DFT results

[hybrid DFT (HSE06)] Mg2Pd4AuBi in R-3m, (11-20) surface plane, 9.1 Å film: computed electronic band gap = 0.0 eV
[optPBE-vdW] Pd2Te3, film with its surfaces parallel to the (10-10) planes, about 11 Å thick, with Se for the outermost Te: computed electronic band gap = 0.0 eV
[PBEsol+DMFT] Hf3TaMn2Au18 in I4mm: computed electronic band gap = 0.0 eV
[rVV10] W2ReS3Se3 in Cm, free-standing 2D crystal, 1 layer: computed electronic band gap = 0.0 eV
[HSE12s] CoPtCu12 in R-3 (remark: not the ground state): computed electronic band gap = 0.0 eV
[HISS] HfSSe in C2/m, free-standing 2D crystal, 5 layers: computed electronic band gap = 1.7 eV
[DFT-PBEsol] BaCuSeF in P4/nmm, (100) surface plane, 8.3 Å film: computed electronic band gap = 1.5 eV; vs lab value: bulk BaCuSeF (P4/nmm): band gap 3.0 eV (optical measurement)
[hybrid DFT (HSE06)] Ba2IrCuS6 in I4/m: computed electronic band gap = 1.2 eV
[hybrid DFT (HSE06)] ZrMnPt2 in I-4m2: computed electronic band gap = 0.0 eV
[hybrid DFT (HSE06)] LaScPd2Ga2 in P-3m1, (10-10) surface plane, 11.5 Å film: computed electronic band gap = 0.0 eV
[GAM] Ta4TiC5 in Immm, (010) surface plane, 8.8 Å film: computed electronic band gap = 0.0 eV
[HISS] In3Ga5Se4S4 in Pm, free-standing 2D crystal, 1 layer: computed electronic band gap = 3.0 eV